PbSnS2 (P-1, no. 2) | BEEF-vdW | calculated minimum direct band gap 1.197 eV
Ag3NbO4 (I-42m, no. 121) | AM05 | orientationally averaged effective hole mass (harmonic average) 1.665 m_e
La4Ag2CdGa (R-3m, no. 166), on the lattice of La4Ag2InGa | DFT-PBEsol | average DOS within approximately ±0.2 eV of the Fermi level 1.186 states/eV per atom
Cd4Hg2SeTe5 (Cm, no. 8) | DFT-r2SCAN | unit-cell parameter a 17.02 Å | cell parameter along the b axis 4.595 Å | lattice constant c 10.95 Å | theoretical density 6.317 g/cm^3 | average nearest-neighbor distance ⟨dNN⟩ 2.785 Å | cell angle beta (conventional cell) 105.6 °
stannite-type Cu2CdSnTe4, +3% uniaxial strain along [100] | DFT-PBEsol | volume per atom 30 Å3/atom
Ti2Si3 (P-4c2, no. 116) | DFT-r2SCAN | volume per atom 17 Å3/atom
RbTl3I4 (Cmmm, no. 65) | DFT-HSE06 | Debye characteristic temperature from elastic data 95.01 K
NiNbGe2 (P4/nmm, no. 129), spins alternating (110) planes | DFT-r2SCAN | maximum spin magnetic moment on a single atom 0.176 μ_B
inverse Heusler Mn2CoGe (F-43m, no. 216), -0.75% biaxial strain in the (001) plane | WC | magnetic moment per atom 0.8 μB per atom; vs expt.: unstrained Mn2CoGe (F-43m): saturation moment per atom = 0.7475 μB (polycrystal, 5 K, SQUID)
Hg5CrNi2O8 (P4/mmm, no. 123) | DFT-PBEsol (remark: doubtful: it relaxed to a cell whose proportions differ from the given one's by over 8%) | average DOS within approximately ±0.4 eV of the Fermi level 0.464 states/eV per atom | spin polarization near the Fermi level -12.64 % | second-order elastic constant C11 187.9 GPa | second-order elastic constant C12 158.4 GPa | second-order elastic constant C13 117.8 GPa | second-order elastic constant C33 106.7 GPa
Hf2Ni4ZnAl (P-3m1, no. 164) | DFT-HSE06 | average DOS within approximately ±0.2 eV of the Fermi level 0.517 states/eV per atom
PbCd2STe2 (Imm2, no. 44), +1% biaxial strain in the (001) plane | DD-PBE0 | calculated bandgap 1.6 eV
Ga2SeS (R3m, no. 160), -1% biaxial strain in the (0001) plane | r²SCAN+D3(BJ) (remark: without LO-TO splitting) | maximum zone-center phonon frequency (no LO-TO splitting) 349 cm-1; vs expt.: unstrained GaSe0.5S0.5 (alloy, layered hexagonal, P63/mmc): highest zone-centre phonon = 340 cm⁻¹ (Raman spectroscopy)
Ni2CuAl3 (P3m1), on the lattice of Ni2AgAl3 | DFT-r2SCAN | second-order elastic constant C33 214.7 GPa | second-order elastic constant C44 44.05 GPa | Poisson's ratio (Voigt–Reuss–Hill average) 0.297 | polycrystalline longitudinal sound velocity 5.404 km/s | isotropic aggregate VS 2.901 km/s | Debye characteristic temperature from elastic data 402.2 K
CuAlSe2 (R3m, no. 160) | SevenNet-0 (machine-learned potential) | formation energy from the elements -0.6 eV/atom
La2Mn2Al2C (C2/m, no. 12) | BLYP | average DOS within approximately ±0.2 eV of the Fermi level 0.976 states/eV per atom | spin polarization near the Fermi level -36.35 % | maximum spin magnetic moment on a single atom 2.565 μ_B